First-principles data

[r²SCAN+rVV10] Al2GeTe (I-42d): calculated band-gap energy = 1.30 eV
[HSE06 hybrid DFT] BaCaCoN2 (C2/m): calculated band-gap energy = 1.61 eV
[r²SCANh] zinc-blende CdTe: calculated band-gap energy = 1.65 eV; vs observed: band gap 1.45 eV (298 K)
[r2SCAN meta-GGA] Pd13Te3 (Fd-3m): calculated band-gap energy = 0.00 eV
[r2SCAN meta-GGA] ThMnAl (Imma): calculated band-gap energy = 0.00 eV
[an optimally tuned hybrid with spin-orbit coupling] ullmannite-type IrBiSe: calculated band-gap energy = 0.83 eV
[r2SCAN meta-GGA] Be2Co (I4/mmm): calculated band-gap energy = 0.00 eV
[an optimally tuned hybrid with spin-orbit coupling] Te2O5 (P21): calculated band-gap energy = 3.86 eV
[HSE06 hybrid DFT] Pb3CaTe4 (R-3m): calculated band-gap energy = 1.44 eV
[HSE06+D3] Hg2Ge2AsP3 (C2): calculated band-gap energy = 0.79 eV
[HSE06 hybrid DFT] Ca2Mg(BO3)2 (C2/m): calculated band-gap energy = 6.26 eV
[DD-r²SCANH with spin-orbit coupling] Ga2Mg2Se5 (P-3m1): calculated band-gap energy = 1.52 eV
[DD-RSH-CAM with spin-orbit coupling] In2Ca2O5 (Pnma): calculated band-gap energy = 3.88 eV
[GW (G0W0@r²SCAN)] Al4SiC4 (Pnma): calculated band-gap energy = 2.33 eV; vs observed: Al4SiC4 (hexagonal, P63mc): band gap 2.4 eV (single crystal, UV-Vis-NIR transmittance)
[HSE06 hybrid DFT] Pt3Se4 (C2/m): calculated band-gap energy = 0.00 eV
[r2SCAN meta-GGA] Tc3Ti5 (P4/mmm): calculated band-gap energy = 0.00 eV
[HSE06 hybrid DFT] Ca3AlN3 (P21/c): calculated band-gap energy = 3.64 eV
[r2SCAN meta-GGA] Ga2Cr (C2/c): calculated band-gap energy = 0.00 eV
[r²SCAN+U] TiFeO3 (P-1): calculated band-gap energy = 1.99 eV
[r²SCAN+rVV10] InAsSe (C2/m): calculated band-gap energy = 0.49 eV
[HSE06 hybrid DFT] ordered Cd0.2Zn0.8S (R3m): calculated band-gap energy = 2.75 eV; vs observed: Cd0.2Zn0.8S (alloy, F-43m): band gap 3.25 eV (film, 190 nm, optical absorption)
[HSE06 hybrid DFT] ordered Sb2Te1.5Se1.5 (R3m): calculated band-gap energy = 0.38 eV; vs observed: Sb2Te1.5Se1.5 (alloy): optical gap 0.09 eV (optical properties)
[HSE06 hybrid DFT] ZnCaOS (P63mc): calculated band-gap energy = 4.04 eV; vs observed: optical gap 4.5 eV (the peak of the host exciton's band, not its onset, at 10 K, by luminescence excitation spectroscopy, on a powder)
[HSE06 hybrid DFT] Al3Ba3N5 (C2/c): calculated band-gap energy = 2.93 eV